First-principles data

CCdSSi (space group P3m1), uniaxial strain ε = -0.5% along [0001] by SevenNet-0 (machine-learned potential) → cell volume per atom 16.0 Å³ per atom
Pb6CdZnSe8 (space group P2/m), +1.5% biaxial strain in the (001) plane by DFT-PBE → cell volume per atom 28.5 Å³ per atom
MnS (space group Cmc21), uniaxial strain ε = +1.5% along [100] by DFT-PBEsol → cell volume per atom 19.5 Å³ per atom [observed: unstrained MnS (F-43m): volume 21.95 Å³/atom (diffraction)]
HgLa4Se8Zn (space group I-4), -1% (001) biaxial strain by PET-OMat-S (machine-learned potential) → cell volume per atom 32.1 Å³ per atom
Hf3O8Zr (space group P-4m2), under 12 GPa by DFT-PBE → cell volume per atom 10.7 Å³ per atom
MgO2Zn (space group P3m1), +1.2% (0001) biaxial strain by PET-OMAD-S (machine-learned potential) → cell volume per atom 12.0 Å³ per atom
FeMnPt2 (space group Pmmm) by MACE-MPA-0 (machine-learned potential) (remark: not the ground state) → cell volume per atom 14.4 Å³ per atom
zinc-blende CuI, under 4 GPa by PBEsol+U → cell volume per atom 25.0 Å³ per atom [observed: CuI (F-43m) at ambient pressure: volume 29.08 Å³/atom (diffraction)]
Fe3NiPt (space group P4mm), uniaxial strain ε = +2.4% along [001] by PET-OMat-S (machine-learned potential) → cell volume per atom 12.6 Å³ per atom
In6GaAs7 (space group R3m) by PET-MAD-S 1.6 (machine-learned potential) → cell volume per atom 27.6 Å³ per atom
O5WZr (space group I4mm), under 20 GPa by MACE-MPA-0 (machine-learned potential) → cell volume per atom 14.5 Å³ per atom
Ru3AgS3 (space group P63/m) by PET-MAD-S 1.6 (machine-learned potential) → cell volume per atom 16.5 Å³ per atom
PtSi2Ti (space group Pmn21), +0.75% (001) biaxial strain by DFT-PBE → cell volume per atom 14.7 Å³ per atom
Pt5SiSn (space group P4/mmm) by MACE-MPA-0 (machine-learned potential) → cell volume per atom 16.3 Å³ per atom
Pb2SeTe (space group R-3m) by SevenNet-0 (machine-learned potential) → cell volume per atom 32.8 Å³ per atom
BAlSb2 (space group P3m1) by DFT (r2SCAN) → cell volume per atom 23.7 Å³ per atom
SrLa2SnO6 (space group P21/c), at 3 GPa by DFT-PBEsol → cell volume per atom 15.0 Å³ per atom
cubic O3SnSr (space group Pm-3m) by optB86b-vdW → cell volume per atom 13.6 Å³ per atom [observed: O3SnSr (Pnma): volume 13.07 Å³/atom (diffraction)]
N6Nb5Ta (space group P-62m), -0.8% (0001) biaxial strain by DFT-PBEsol → cell volume per atom 10.3 Å³ per atom
In (space group I-43d) by DFT-PBEsol → cell volume per atom 25.7 Å³ per atom [observed: In (I4/mmm): volume 26.14 Å³/atom (diffraction)]
BaAuBi (space group P63/mmc) by DFT (r2SCAN) → cell volume per atom 33.1 Å³ per atom [observed: volume 31.84 Å³/atom (diffraction)]
zinc-blende CHf by rev-vdW-DF2 → cell volume per atom 15.6 Å³ per atom
Ge2O8SiSn (space group P2/m) by DFT-PBEsol → cell volume per atom 9.7 Å³ per atom
CaCd2 (space group I4/mmm) by DFT (LDA) → cell volume per atom 23.3 Å³ per atom